Simulation summary

MgVSi2O6 [C2/c] by r2SCAN+U → crystal density 3.65 g/cm³, E_hull (compound itself excluded from the hull) 18 meV atom⁻¹
BaMoSiO6 [Fddd] by DFT-HSE06 → calculated minimum direct energy gap 4.39 eV, calculated SOC-corrected band gap 4.36 eV, crystal density 4.31 g/cm³, E_hull (compound itself excluded from the hull) 130 meV atom⁻¹
orthorhombic LaOSe [Cmce] by DFT-HSE06 → calculated band gap 1.38 eV
orthorhombic MoSiB (170) [Cmcm] by DFT-r2SCAN → surface energy γ 1.28 J/m²
orthorhombic Zr3Fe4Si4 (121) [Immm] by RPBE → E_ads(O) from RPBE -1.522 eV
rhombohedral In3Se2 [R-3m] by r2SCAN+rVV10 → elongation of the equilibrium crystal habit 1, flatness of the Wulff construction 1.324, surface area fraction of the dominant form on the equilibrium crystal shape 35 %, mean specific surface energy of the Wulff polyhedron 0.38 J/m², formation energy of a 5-nanometer particle -0.401 eV/atom, particle sphericity from the Wulff construction 0.93
trigonal SrBi2O6 [P-31m] by r2SCAN+rVV10 → elongation of the equilibrium crystal habit 1, flatness of the Wulff construction 1.18, surface area fraction of the dominant form on the equilibrium crystal shape 57 %, mean specific surface energy of the Wulff polyhedron 0.95 J/m², formation energy of a 5-nanometer particle -1.431 eV/atom, particle sphericity from the Wulff construction 0.95
L21 Co2TiSn (110) by RPBE → E_ads(O) from RPBE -1.325 eV
cubic Dy4Cu3Ga [Im-3m] by r2SCAN with the RPA's correction → mean formation energy of a set of vacancies (RPA-corrected) 1.45 eV
zinc-blende ZnS by a search for surface states (r2SCAN+rVV10) → calculated surface electronic gap from a semilocal exchange-correlation functional 2.70 eV
perovskite yttrium chromite, neutral vacancy on the Cr sublattice by r2SCAN+U → net moment change per monovacancy (ΔM_vac) 0.00 μB
hexagonal La3AgSnSe7 (10-10) [P63] by RPBE → E_ads(H) from RPBE 0.49 eV
tetragonal Sc2ZnN [P4/nmm] by DFT-r2SCAN → shear modulus 73 GPa, tensile modulus 181 GPa
orthorhombic Li5Pd3 [Cmmm] by DFT-r2SCAN → bulk modulus K 58 GPa
monoclinic Ni4SnGe3 (012) [P21/m], spin polarization neglected by DFT-r2SCAN → WF 4.62 eV
rhombohedral Na2SiTeO6 [R3] by DFT-HSE06 → mean atomic volume 11.4 A^3/atom
hexagonal Hf2CSb [P63/mmc] by DFT-r2SCAN → formation energy -0.83 eV/atom
Cu2BeSnTe4 [I-42m] by r2SCAN+rVV10 → calculated band gap 0.00 eV
orthorhombic DyMg2Ru [Pnma] by DFT-r2SCAN → crystal density 6.18 g/cm³, E_hull (compound itself excluded from the hull) 30 meV atom⁻¹, total DOS at the Fermi energy 0.54 per eV per atom
rhombohedral Sr7Nb6O21 [R-3] by r2SCAN+rVV10 → formation energy -3.24 eV/atom
monoclinic Na16Pt7SnH16F64 [C2/m] by DFT-HSE06 → calculated SOC-corrected band gap 4.59 eV
orthorhombic CdSiN2 (210) [Pna21] by DFT-r2SCAN (remark: may be polar) → surface energy γ 1.88 J/m²
triclinic Ti4GeSi7 (20-1) [P-1] by DFT-r2SCAN → surface energy γ 1.57 J/m²
tetragonal CdZn4O5 (100) [I-4m2] by DFT-r2SCAN → surface energy γ 1.07 J/m²
trigonal FeCo4Al [P3m1] by r2SCAN+rVV10 (remark: 65% if the elements aren't told apart) → surface area fraction of the dominant form on the equilibrium crystal shape 36 %
rhombohedral strontium arsenate [R-3m] by DD-RSH-CAM with spin-orbit coupling → calculated lowest direct band-to-band transition energy minus band gap in DD-RSH-CAM 0.06 eV
Ag7In(P2O7)4 [C2] by DFT-r2SCAN (remark: the magnetic order is undecided) → max. atomic moment 0.46 μB, volume magnetization μ0M 0.00 T
tetragonal Ba4LaO5 [I4] by r2SCAN+rVV10 → crystal density 6.39 g/cm³, E_hull (compound itself excluded from the hull) 17 meV atom⁻¹, crystal binding energy relative to isolated atoms 5.64 eV/atom, total DOS at the Fermi energy 0.21 per eV per atom
tetragonal barium tungstate by B3LYP (remark: without LO-TO splitting) → maximum zone-center phonon frequency (no LO-TO splitting) 937 1/cm [experiment: highest zone-centre phonon 924 cm⁻¹ (scheelite, tetragonal, powder, Raman)]
rhombohedral La9Al5Se21 [R3] by DFT-HSE06 → formation energy -1.86 eV/atom
Sc4InN3 [P63/mmc] by DFT-PBEsol → magnetic moment 0.00 μB per atom
rhombohedral CdGa4As4S [R3m] by DFT-HSE06 → calculated minimum direct energy gap 1.33 eV, calculated SOC-corrected band gap 1.21 eV